{"compound": "YSeCl", "space_group": "F-43m", "method": "AM05", "median energy of the optical transitions [eV]": 5.288}
{"compound": "GaBiCl6", "space_group": "P312", "method": "vdW-DF", "remark": "without LO-TO splitting", "highest zone-center phonon frequency [cm-1]": 257}
{"compound": "Zn2HfO4", "space_group": "Imma", "method": "DFT-PBEsol", "remark": "without LO-TO splitting", "highest zone-center phonon frequency [cm-1]": 665}
{"compound": "Bi4O4TeS", "space_group": "Cmmm", "method": "DFT-HSE06", "theoretical smallest direct gap [eV]": 1.825}
{"compound": "cubic BaFeO3", "space_group": "Pm-3m", "system": "+2.4% biaxial strain in the (111) plane", "method": "DFT-r2SCAN", "remark": "doubtful", "spin polarisation near the Fermi level [%]": 79.21}
{"compound": "ordered In0.5Ga0.5P", "space_group": "Cmmm", "system": "at 1.5 GPa", "method": "DFT-PBEsol", "theoretical band gap [eV]": 1.0, "observed": "In0.5Ga0.5P (phase not stated): band gap = 1.83 eV (p-type)"}
{"compound": "ZnTe", "space_group": "I4/m", "method": "DFT-PBEsol", "volume [Å³/atom]": 33, "observed": "ZnTe (F-43m): volume = 28.22 Å³/atom (diffraction)"}
{"compound": "Sr2YScAg4Zn2", "space_group": "C222", "method": "DFT-HSE06", "bulk modulus [GPa]": 46}
{"compound": "Li2Ni4As3P", "space_group": "Amm2", "method": "PET-OMat-S (machine-learned potential)", "shear modulus (Hill average) [GPa]": 20.54, "Young's modulus (Hill average) [GPa]": 57.26, "highest zone-centre vibration of the computed cell [cm⁻¹]": 370.6, "energy of mixing from LiNi2P2 and LiNi2As2 in the I4/mmm structure [meV/atom]": 4.241, "Poisson's ratio (Hill average)": 0.394, "longitudinal speed of sound in a polycrystal [km/s]": 4.570}
{"compound": "CaPdH2", "space_group": "R-3m", "method": "DFT-PBEsol", "remark": "without LO-TO splitting", "highest zone-center phonon frequency [cm-1]": 1861}
{"compound": "Ga2Al3P4As", "space_group": "Imm2", "system": "at 8 GPa", "method": "evGW0@r2SCAN", "theoretical band gap [eV]": 2.0}
{"compound": "Mo2Cu3Ni", "space_group": "P-6m2", "method": "DFT-PBEsol", "volume [Å³/atom]": 13}
{"compound": "InBN2", "space_group": "P-4m2", "system": "at 4.5 GPa", "method": "DFT-PBEsol", "theoretical smallest direct gap [eV]": 0.862}
{"compound": "K2AuCuS2", "space_group": "C2/m", "method": "DFT-r2SCAN", "lattice constant a [Å]": 14.31, "lattice constant b [Å]": 4.697, "lattice constant c [Å]": 5.163, "density [g/cm³]": 3.855, "mean distance to the nearest neighbour [Å]": 2.521, "β of the conventional cell [°]": 91.13}
{"compound": "HfSi4C5", "space_group": "P3m1", "method": "RS-DDH", "theoretical band gap [eV]": 1.8}
{"compound": "Ca2ZnSSe2", "space_group": "Cmc21", "method": "DFT-HSE06", "theoretical band gap [eV]": 3.3}